Calculated properties

Calculations on K2Au2SnS4 [P-1] with HSE06, corrected for spin-orbit coupling (remark: it relaxed far from the starting structure) yield an E_f of -0.77 eV/atom.
With r2SCAN+D3, we obtain for anti-CdCl2-type diyttrium carbide an E_f of -0.42 eV/atom.
Calculations on MoSi2-type Hf2Cu [I4/mmm] with PBE0 yield an E_f of -0.14 eV/atom.
With PBE0, we obtain for Cs2ZnGe3Se8 [P212121] an E_f of -0.76 eV/atom.
Calculations on delta-titanium dihydride with OFR2 yield an E_f of -0.55 eV/atom. When it is measured, the formation enthalpy is -144.4 kJ/mol (powder, experimental value quoted from a compilation).
With PBEsol, we obtain for alamosite (lead metasilicate) an E_f of -2.21 eV/atom. Measurements on it find a formation enthalpy of -1145 kJ/mol (298.15 K, critical evaluation of thermochemical measurements).
Calculations on Eu2ZnGe2OS6 [P-421m] with r2SCAN0 yield an E_f of -1.50 eV/atom.
With r2SCAN+D3, we obtain for KCu3S2 [C2/m, no. 12] an E_f of -0.57 eV/atom.
With r2SCAN+D4, we obtain for C15 ZrZn2 an E_f of -0.37 eV/atom. In experiments on it, the formation enthalpy is -148 kJ/mol, or -0.512 eV/atom (298 K).
With PBE, we obtain for wurtzite AlN [P63mc] an E_f of -1.38 eV/atom. In the lab, it shows a formation enthalpy of -318 kJ/mol (hexagonal, 298.15 K).
Calculations on rock salt scandium mononitride with revTPSS yield an E_f of -2.04 eV/atom. Experiment gives it a formation enthalpy of -313.8 kJ/mol (cubic, 298 K).
Calculations on Ba3Bi2TeO9 [P-3c1, no. 165] with revPBE yield an E_f of -1.75 eV/atom.
Calculations on L12 FePd3 with LAK yield an E_f of -0.12 eV/atom. Measurements on FePd3 (Pm-3m) find a formation enthalpy of -63.99 kJ/mol, or -0.1658 eV/atom (high-temperature direct synthesis calorimetry).
Calculations on strontium nitrate [Pa-3, no. 205] with r2SCANh yield an E_f of -1.15 eV/atom. In experiments on it, the formation enthalpy is -233.8 kcal/mol (298 K).
Calculations on calcium fluoride [Fm-3m, no. 225] with revPBE+D3 yield an E_f of -3.92 eV/atom. In the lab, it shows a formation enthalpy of -1219.6 kJ/mol.
Calculations on Ru2MnGe [Fm-3m] with r2SCAN+D3 yield an E_f of -0.38 eV/atom.
With r2SCAN, corrected for spin-orbit coupling, we obtain for TaCl3 [C2/m] an E_f of -1.44 eV/atom. In the lab, TaCl3 (phase not stated) shows a formation enthalpy of -540 kJ/mol (nonstoichiometric phase).
Calculations on EuGa2Se4 [Fddd] with r²SCAN yield an E_f of -1.20 eV/atom.
Calculations on iron trigallide [P42/mnm, no. 136] with rVV10 yield an E_f of -0.18 eV/atom. Experimentally, it has a formation enthalpy of -99.2 kJ/mol (powder, 298 K, direct synthesis calorimetry).
With vdW-DF3-opt2, we obtain for nickel orthotellurate [R3, no. 146] an E_f of -0.94 eV/atom. Measurements on it find a formation enthalpy of -1265 kJ/mol, or -1.311 eV/atom (powder, 298 K, transpiration vapour pressure).
Calculations on TlAsSe2 [P21/c, no. 14] with PBEsol yield an E_f of -0.21 eV/atom.
With r2SCAN+rVV10, we obtain for CePt [Cmcm, no. 63] an E_f of -1.14 eV/atom. When CePt (Cmcm) is measured, the formation enthalpy is -207.6 kJ/mol, or -1.076 eV/atom (298 K, high temperature calorimetry).
With MS2, we obtain for indium(III) bromide [C2/m, no. 12] an E_f of -0.84 eV/atom. In experiments on it, the formation enthalpy is -428.9 kJ/mol (298.15 K).
With r2SCAN0, we obtain for chalcopyrite cadmium germanium arsenide an E_f of -0.18 eV/atom. Experimentally, CdGeAs2 (I-42d) has a formation enthalpy of -64.8 kJ/mol.
Calculations on Rb2Cu2TiS4 [P42/mcm, no. 132] with MS2 yield an E_f of -1.10 eV/atom.
Calculations on zinc blende beryllium sulphide with PBE0 yield an E_f of -1.20 eV/atom. In the lab, BeS (F-43m) shows a formation enthalpy of -56 kcal/mol (zincblende, 298.15 K, solution calorimetry).
With MS2, we obtain for B1 lanthanum phosphide an E_f of -1.66 eV/atom. Experimentally, it has a formation enthalpy of -72.2 kcal/mol (NaCl type).
With r2SCAN+D4, we obtain for PbCl2-type tin(II) chloride an E_f of -1.20 eV/atom. In the lab, it shows a formation enthalpy of -328 kJ/mol, or -1.13 eV/atom (298 K).
With PBE, we obtain for ErAG (ErAG) an E_f of -3.27 eV/atom.
With PET-OMATPES (a learned potential that was trained on r2SCAN), at its own relaxed structure and not DFT's, we obtain for boron carbide [Cm, no. 8] an E_f of -0.12 eV/atom. Experimentally, B4C (R-3m) has a formation enthalpy of -17.1 kcal/mol (298 K).
Calculations on Ti5Ge3 [P63/mcm, no. 193] with PBE yield an E_f of -0.70 eV/atom. In the lab, it shows a formation enthalpy of -558 kJ/mol, or -0.723 eV per atom (give or take 0.052, by the third law with an estimated entropy, at 298 K, by Knudsen effusion mass spectrometry).
With r2SCAN+rVV10, we obtain for A15 V3Si [Pm-3n] an E_f of -0.52 eV/atom. In the lab, it shows a formation enthalpy of -150.7 kJ/mol (cubic).